Simulation summary

Task: estimate the r²SCAN+U result for RbCoCrCl6 [Cm].
Answer: volume 24.5 Å³/atom

Q: What does r²SCAN+rVV10 give for FeCr2Te4 [C2/m]?
A: The volume is 23.9 Å³/atom.

Q: What does r2SCAN give for NbVW2 [Immm]?
A: The volume is 15.7 Å³/atom.

Q: What does PBEsol give for KTiF5 [Imma]?
A: The volume is 15.8 Å³/atom.

Task: estimate the r2SCAN result for Li2SiN2 [I-42d].
Answer: volume 9.0 Å³/atom

Task: estimate the r2SCAN result for MgBe4B3 [P4/mmm].
Answer: volume 8.6 Å³/atom

Task: estimate the r²SCAN+rVV10 result for Y3Th2P4 [P-3m1].
Answer: volume 24.9 Å³/atom

Q: What does r2SCAN give for Rb2HgPtCl6 [I4/mmm]?
A: The volume is 29.6 Å³/atom.

Q: What does r2SCAN give for LiLa2AsO6 [C2/m]?
A: The volume is 11.4 Å³/atom.

Task: estimate the PBE result for BiScF6 [Fm-3m].
Answer: volume 20.1 Å³/atom

Q: What does r2SCAN give for K2Ba(O2)2 [Ibam]?
A: The volume is 18.1 Å³/atom.

Q: What does r2SCAN give for TaVAl [Cmcm]?
A: The volume is 15.4 Å³/atom.

Task: estimate the HSE06 result for Ca2AuO2Br [R-3m].
Answer: volume 20.0 Å³/atom

As measured, Sr2(CN2)Cl2 (C2/m) has a volume of 20.98 Å³/atom (diffraction).
Task: estimate the r2SCAN result for Sr2(CN2)Cl2 [C2/m].
Answer: volume 21.2 Å³/atom

Q: What does r2SCAN give for Ni2CoTe2 [C2]?
A: The volume is 17.9 Å³/atom.

Task: estimate the r2SCAN result for EuGa2Al2 [I4/mmm].
Answer: volume 20.0 Å³/atom